* AuIn2Sb2 (Aea2): PBEsol volume per atom 24.7 Å³/atom
* B2 CoGa (Pm-3m): WC mean density of states in a window of roughly ±0.2 eV centred on E_F 0.630 states/eV per atom, mean Fermi velocity ⟨v_F⟩ 2.505 10⁵ m/s
* Fe4AsP (P21/m), no spin: WC (remark: doubtful: it includes the strain energy of another functional's geometry) ΔE relative to the FM-initialized calculation 100.7 meV per Fe atom
* α-quartz SiO2 (P3121): HSE06@PBE theoretical band-gap energy 7.67 eV; vs experimental value: band gap 9.0 eV (quartz, approximate)
* rhombohedral WS2: GW (G0W0 from PBEsol) theoretical band-gap energy 1.29 eV; vs experimental value: optical gap 2.07 eV (3R)
* Te2As2S (C2/m): GLLB-SC theoretical band-gap energy 0.34 eV
* TiV2NbO8 (Pm), -1.5% uniaxial strain along [001]: PBEsol volume per atom 16.4 Å³/atom
* B2 HfCo (Pm-3m), at 12 GPa: MACE-MPA-0 (machine-learned potential) (remark: not the ground state) volume per atom 14.6 Å³/atom; vs experimental value: HfCo (Pm-3m) at ambient pressure: volume 15.84 Å³/atom (diffraction)
* B2 CoSi: PBEsol magnetization M 0.24 μ_B/atom
* tetragonal CsO2 (I4/mmm), +2% biaxial strain in the (001) plane: r2SCAN softest optical mode frequency at q = 0 (negative if unstable) 115.1 cm-1
* AlAsO4 (I-4), on the lattice of AlPO4: PBEsol softest optical mode frequency at q = 0 (negative if unstable) 146.2 cm-1, ε_∞ (isotropic average) 2.506, long-wavelength refractive index n_∞ averaged over polarisation directions 1.583, refractive index difference n_e − n_o 0.006; vs experimental value: unstrained AlAsO4 (trigonal, P3121): refractive index 1.596 (at 589.6 nm)
* GeYGa3Te7 (P3m1): r2SCAN+rVV10 density ρ 6.131 g cm⁻³, mean nearest-neighbor separation 2.830 Å, a 4.100 Å, c 23.51 Å, average of the 6 shortest interatomic distances from the Y site 3.048 Å
* marcasite FeS2 (Pnnm), -1.6% uniaxial strain along [001]: PET-MAD-S 1.6+D3(BJ) (machine-learned potential) (remark: without LO-TO splitting) highest phonon wavenumber at q = 0 (without LO–TO splitting) 457 cm-1; vs experimental value: unstrained FeS2 (Pnnm): highest zone-centre phonon 455 cm⁻¹ (Raman scattering)
* Ge3SiO8 (P2/m), at 10 GPa: r2SCAN volume per atom 8.6 Å³/atom
* Ag6SiMoO8 (R3), +2.25% biaxial strain in the (10-10) plane: PET-OMat-S (machine-learned potential) volume per atom 16.1 Å³/atom
* famatinite-type Cu3AsSe4, +2% biaxial strain in the (001) plane: r2SCAN volume per atom 21.7 Å³/atom
* t-ZrO2, -1.5% uniaxial strain along [001]: rigid-ion Morse (force field) (remark: doubtful: this method may have relaxed the cell to another structure than the given one) volume per atom 10.9 Å³/atom; vs experimental value: unstrained ZrO2 (P42/nmc): volume 11.13 Å³/atom (diffraction)
* wurtzite ZnS (P63mc), +2.4% shear strain between [11-20] and [1-100]: PBE0@PBE theoretical minimum vertical band gap 3.902 eV; vs experimental value: unstrained ZnS (2H, P63mc): band gap 3.91 eV (2 K, gap at Gamma)
* Cd3STe2 (P3m1): HSE06@PBE theoretical band-gap energy 0.87 eV
* Ge7C (P3m1): revTPSS (remark: doubtful: it includes the strain energy of another functional's geometry) formation energy per atom 0.33 eV per atom
* β-Si3N4, started as P63: r2SCAN+D3(BJ) E − E(P63/m) 0.00 meV per atom
* AgAu2Sn (Pmm2): MACE-MPA-0 (machine-learned potential) (remark: without LO-TO splitting) highest phonon wavenumber at q = 0 (without LO–TO splitting) 122 cm-1
* SnPbZr2O6 (Pmm2): PBE theoretical band-gap energy 1.59 eV
* InAlN2 (P4/mmm): HSE06@PBE theoretical minimum vertical band gap 3.547 eV; vs experimental value: Al0.5In0.5N (alloy, wurtzite, P63mc): optical gap 2.56 eV (film, sputtered on sapphire, degenerate n-type 10^20-10^21 cm-3, Burstein-Moss shifted)